First-principles data

LiBaOH (P4/nmm), Na_Li defect, 1 in 8 by DFT-HSE06 → calculated widest gap near the Fermi level 3.234 eV, calculated gap between filled and empty levels 3.234 eV
monoclinic LaTaO4, Cd_La defect, 1 in 4 by HISS → calculated widest gap near the Fermi level 3.190 eV, calculated gap between filled and empty levels 2.645 eV, net spin moment of the cell 1 μB, largest spin moment on one atom 0.664 μB
TlGaO2 (Ima2), neutral Ar interstitial, 32-atom cell by DD-RSH-CAM+SOC → calculated widest gap near the Fermi level 2.952 eV, calculated gap between filled and empty levels 2.952 eV
ordered Cs0.5Rb0.5C (Pnma) by DFT-PBEsol → calculated widest gap near the Fermi level 3.334 eV, calculated gap between filled and empty levels 3.334 eV
Li2PtH6 (Fm-3m), Cr_Pt defect, 1 in 8 by r²SCAN+rVV10 (remark: doubtful: the moment doesn't fit the electron count, so bands are partly filled on this k-mesh) → calculated widest gap near the Fermi level 3.063 eV, calculated gap between filled and empty levels 0.000 eV
VMoO5 (P4/n), In_V defect, 1 in 4 by DFT-HSE06 (remark: doubtful) → calculated widest gap near the Fermi level 1.847 eV; vs measured: undoped VMoO5 (P4/n): band gap 1.6 eV (photoacoustic spectroscopy)
Cs3Ag3P2 (R-3m) by DFT (LDA) → calculated widest gap near the Fermi level 1.423 eV, calculated gap between filled and empty levels 1.423 eV
ordered W0.25Mo0.75SeTe (Pmm2), neutral Se_Te defect (next to 1 Mo and 2 W), 24-atom cell by DD-RSH-CAM → calculated widest gap near the Fermi level 1.194 eV, calculated gap between filled and empty levels 1.194 eV
CsTlTe (P3m1) by DFT-HSE06 → calculated widest gap near the Fermi level 2.135 eV, calculated gap between filled and empty levels 2.135 eV
H3GaNF3 (C2), Al_Ga defect, 1 in 6 by DD-r²SCANH (remark: doubtful: the cells may differ in a second way, such as a distortion that only some of them made, so their differences needn't come from the stated change) → calculated widest gap near the Fermi level 10.98 eV, calculated gap between filled and empty levels 10.98 eV
ZrP2O6F2 (P-3), neutral F_i defect, 33-atom cell by DFT (LDA) (remark: doubtful: the moment doesn't fit the electron count, so bands are partly filled on this k-mesh) → calculated widest gap near the Fermi level 4.453 eV, calculated gap between filled and empty levels 0.000 eV
InGeI3 (Cmcm), neutral V_I defect (site 2 of 2), 30-atom cell by DFT-HSE06 → calculated widest gap near the Fermi level 2.014 eV, calculated gap between filled and empty levels 0.000 eV
cinnabar-phase CdTe, Hg_Cd defect, 1 in 12 by mTASK → calculated widest gap near the Fermi level 0.885 eV, calculated gap between filled and empty levels 0.885 eV; vs measured: undoped CdTe (cubic, F-43m): band gap 1.45 eV
huntite-type DyAl3B4O12 by TASK → calculated widest gap near the Fermi level 1.675 eV, calculated gap between filled and empty levels 1.101 eV
LiBa2AlS4 (P21/m), Br substituting for S (site 1 of 3), 1 in 16 by r²SCAN-L → calculated widest gap near the Fermi level 2.622 eV, calculated gap between filled and empty levels 0.000 eV
Mg2ZnO3 (P4_2/mmc) by DFT-HSE06 → calculated widest gap near the Fermi level 3.736 eV, calculated gap between filled and empty levels 3.736 eV
In2Te5 (P1), Mn_In defect (site 2 of 2), 1 in 8 by DFT (LDA) → calculated widest gap near the Fermi level 0.226 eV, calculated gap between filled and empty levels 0.176 eV
MgZn3Se3Te (P3m1), neutral Mg interstitial, 32-atom cell by r²SCAN0 → calculated widest gap near the Fermi level 1.784 eV, calculated gap between filled and empty levels 1.784 eV
ordered Mg0.5Hg0.5SnAs2 (I-4) by DFT-HSE06 → calculated widest gap near the Fermi level 0.396 eV, calculated gap between filled and empty levels 0.396 eV
HgZn2STe2 (P3m1) by DFT-HSE06 → calculated widest gap near the Fermi level 0.499 eV, calculated gap between filled and empty levels 0.499 eV
LiZrNiIn (F-43m), Pd_Ni defect, 1 in 8 by optB86b-vdW → calculated widest gap near the Fermi level 0.571 eV, calculated gap between filled and empty levels 0.571 eV
B3Si (Imma), neutral Si vacancy (site 2 of 2), 32-atom cell by HSE06@PBE → calculated widest gap near the Fermi level 1.188 eV, calculated gap between filled and empty levels 1.188 eV; vs measured: undoped B3Si (Imma): band gap 2.0 eV (diffuse reflectance)
ordered K0.5Na0.5PbBr3 (R3) by SOGGA → calculated widest gap near the Fermi level 2.585 eV, calculated gap between filled and empty levels 2.585 eV
Hf3N2O3 (Cmc21), C substituting for N (3-fold site), 1 in 8 by DFT-HSE06 → calculated widest gap near the Fermi level 1.804 eV, calculated gap between filled and empty levels 1.785 eV, net spin moment of the cell 1 μB, largest spin moment on one atom 0.311 μB